First-principles data

cubic ordered Ba0.75Sr0.25Mg (Im-3m) was studied in hybrid DFT (HSE06), where its longitudinal sound speed in the polycrystalline material equals 3.308 km s⁻¹, its polycrystalline shear wave velocity equals 2.020 km s⁻¹ and its Debye temperature from elastic constants equals 192.6 K.
orthorhombic S1 Ti1 (Pnma) (lattice fixed to that of TiSe) was studied in BEEF-vdW, where its near-Fermi-level density of states (DOS, window half-width ≈ 0.4 eV) equals 0.679 states/eV per atom.
B5PAsSb3 (R3m) (-0.75% biaxial strain in the (10-10) plane) was studied in hybrid DFT (HSE06), where its frequency of the lowest Γ-point optical mode (negative values denote imaginary frequencies) equals 74.05 cm-1.
Within N12, trigonal Cd2 Hg1 S1 Se2 (P3m1) is found to have a bulk elastic modulus of 51 GPa.
monoclinic Ba2 Ca1 Sn1 Te4 (P2/m) (lattice fixed to that of Sr2CaSnTe4) was studied in HISS+SOC, where its calculated direct band gap equals 2.179 eV.
Within DFT (r2SCAN), rhombohedral ordered Sn2.5Ge1.5C (R3m) (P = 4 GPa) is found to have a near-Fermi-level density of states (DOS, window half-width ≈ 0.2 eV) of 0.132 states/eV per atom.
Within PET-MAD-S 1.6 (machine-learned potential), β-Y2Si2O7 (C2/m) is found to have an average κL at 300 K of 9.545 W m-1 K-1 and a κl,avg (300 K, no isotope scattering) of 9.557 W m-1 K-1. When it is measured, the thermal conductivity is 6.3 W/(m K) (polycrystal, 295 K, steady-state thermoreflectance).
Ge3Si2 (Imm2) was studied in HISS, where its calculated Eg equals 1.1 eV. When Si0.4Ge0.6 (alloy, amorphous) is measured, the optical gap is 1.41 eV (film, hydrogenated alloy).
rhombohedral C7 Mo2 Si2 Ti3 (R3m) ((0001) in-plane biaxial strain of -0.75%) was studied in DFT (r2SCAN), where its strain along the (0001) plane normal equals 0.631 %.
tetragonal Ga1 Mg1 Pt2 (P4/mmm) was studied in WC, where its E_f equals -0.7 eV per atom.
monoclinic Br2 Cl2 K1 Pd1 Rb1 (P2/m) was studied in WC, where its calculated Eg equals 1.3 eV.
Within EAM (force field), tetragonal Ag1 Cu1 Pt1 (I4mm) (remark: doubtful: it relaxed to a cell whose proportions differ from the given one's by over 8%) is found to have a frequency of the lowest Γ-point optical mode (negative values denote imaginary frequencies) of 96.06 cm-1.